{"compound": "antifluorite beryllium carbide", "method": "PBEsol", "elastic constant C33 [GPa]": 581, "elastic constant C44 [GPa]": 212, "elastic constant C66 [GPa]": 212}
{"compound": "scheelite-type BaWO4", "space_group": "I41/a", "method": "BLYP", "elastic constant C33 [GPa]": 73.1, "elastic constant C44 [GPa]": 24.0, "elastic constant C66 [GPa]": 26.9}
{"compound": "PdH", "space_group": "Fm-3m", "method": "rVV10", "elastic constant C33 [GPa]": 185, "elastic constant C44 [GPa]": 56.6, "elastic constant C66 [GPa]": 56.6}
{"compound": "cubic BaZrO3", "space_group": "Pm-3m", "method": "SCAN", "elastic constant C33 [GPa]": 315, "elastic constant C44 [GPa]": 92.3, "elastic constant C66 [GPa]": 92.3}
{"compound": "NaCl-type yttrium monosulfide", "method": "optB86b-vdW", "elastic constant C33 [GPa]": 252, "elastic constant C44 [GPa]": 22.6, "elastic constant C66 [GPa]": 22.6, "experiment": "C44 30 GPa"}
{"compound": "orthorhombic tin selenide", "space_group": "Pnma", "method": "HSEsol", "elastic constant C33 [GPa]": 39.7, "elastic constant C44 [GPa]": 41.1, "elastic constant C66 [GPa]": 21.4}
{"compound": "Os", "space_group": "P63/mmc", "method": "r2SCAN0", "elastic constant C33 [GPa]": 996, "elastic constant C44 [GPa]": 318, "elastic constant C66 [GPa]": 319, "experiment": "C33 819.9 GPa (single crystal, 300 K), C44 259.2 GPa (single crystal, 300 K), C66 268 GPa (single crystal)"}
{"compound": "cubic strontium chloride", "method": "PBE+D3", "elastic constant C33 [GPa]": 71.4, "elastic constant C44 [GPa]": 9.4, "elastic constant C66 [GPa]": 9.4, "experiment": "C44 9.72 GPa"}
{"compound": "monoclinic CaFeSi2O6", "space_group": "C2/c", "method": "optB86b-vdW", "elastic constant C33 [GPa]": 244, "elastic constant C44 [GPa]": 47.8, "elastic constant C66 [GPa]": 67.9}
{"compound": "cubic AuGa2", "space_group": "Fm-3m", "method": "AM05", "elastic constant C33 [GPa]": 104, "elastic constant C44 [GPa]": 26.5, "elastic constant C66 [GPa]": 26.5}
{"compound": "cubic zirconium tungstate", "space_group": "P213", "method": "vdW-DF2", "elastic constant C33 [GPa]": 133, "elastic constant C44 [GPa]": 25.6, "elastic constant C66 [GPa]": 25.6, "experiment": "C44 27.4 GPa (alpha, cubic, 300 K, resonant ultrasound)"}
{"compound": "γ′-trinickel aluminide", "space_group": "Pm-3m", "method": "r2SCAN+D3", "elastic constant C33 [GPa]": 287, "elastic constant C44 [GPa]": 162, "elastic constant C66 [GPa]": 162, "experiment": "C44 125.1 GPa (single crystal, 300 K)"}